Simulation summary

Calculations on a magnesium-on-indium substitution (next to 3 As, 2 In and 1 Sb) in AsIn$_3$Sb$_2$ [P1, #1] (on 1 of 18 sublattice sites) with GGA-PBEsol yield a unit-cell parameter a of 4.320 Å, a b of 4.323 Å, a c-axis lattice parameter of 8.499 Å, a mean distance between the dopant and its 6 nearest neighbours of 2.928 Å and an atomic volume change ΔΩ/Ω$_0$ of 0.168 %.

With r²SCAN, we obtain for a calcium-on-silver substitution in AgAlS$_2$ (silver aluminum sulfide) [P3m1, #156] (dopant: Ca, 25%) a unit-cell parameter a of 3.541 Å, a c-axis lattice parameter of 7.009 Å, a mean distance between the dopant and its 4 nearest neighbours of 2.728 Å and an atomic volume change ΔΩ/Ω$_0$ of 4.039 %.

With HSE, we obtain for Tl$_2$HfSe$_3$ (thallium hafnium selenide) [P2$_1$/m, #11] a unit-cell parameter a of 8.247 Å, a b of 3.922 Å, a c-axis lattice parameter of 11.00 Å, a D$_{calc}$ of 7.757 g/cm³, an average nearest-neighbor distance of 2.790 Å and a lattice parameter β (conventional cell) of 97.39 °.

With r²SCAN, we obtain for a cadmium-on-indium substitution (site 1 of 3) in YSc$_2$In$_3$N$_6$ (yttrium scandium indium nitride) [Pmm2, #25] (on 1 of 6 sublattice sites) a unit-cell parameter a of 3.302 Å, a b of 4.684 Å, a c-axis lattice parameter of 9.791 Å, a mean distance between the dopant and its 6 nearest neighbours of 2.374 Å and an atomic volume change ΔΩ/Ω$_0$ of 0.331 %.

With r²SCAN, we obtain for a palladium-on-germanium substitution in Cu$_2$GeS$_3$ [Cm, #8] (on 1 of 5 sublattice sites) a unit-cell parameter a of 6.481 Å, a b of 11.04 Å, a c-axis lattice parameter of 3.751 Å, a mean distance between the dopant and its 4 nearest neighbours of 2.349 Å and an atomic volume change ΔΩ/Ω$_0$ of -0.302 %.

Calculations on a germanium-on-boron substitution in AlAs$_4$BIn$_2$ [Amm2, #38] (on 1 of 4 sublattice sites) with r²SCAN yield a unit-cell parameter a of 4.069 Å, a b of 8.046 Å, a c-axis lattice parameter of 11.58 Å, a mean distance between the dopant and its 4 nearest neighbours of 2.608 Å and an atomic volume change ΔΩ/Ω$_0$ of 3.017 %.

With HSE, we obtain for TlCl (thallium chloride) [Fm$\bar{3}$m, #225] a unit-cell parameter a of 6.513 Å, a D$_{calc}$ of 5.767 g/cm³, an average nearest-neighbor distance of 3.256 Å and a shortest interatomic distance of 3.256 Å. In experiments on it, the density is 6.37 g/cm³ (NaCl structure). In experiments on TlCl (Fm-3m), a = 6.3 Å (film).

With HSE, we obtain for a vanadium-on-germanium substitution in GeS$_2$ [I$\bar{4}$2d, #122] (on 1 of 16 sublattice sites) a unit-cell parameter a of 5.719 Å, a c-axis lattice parameter of 9.078 Å, a mean distance between the dopant and its 4 nearest neighbours of 2.204 Å and an atomic volume change ΔΩ/Ω$_0$ of 0.297 %.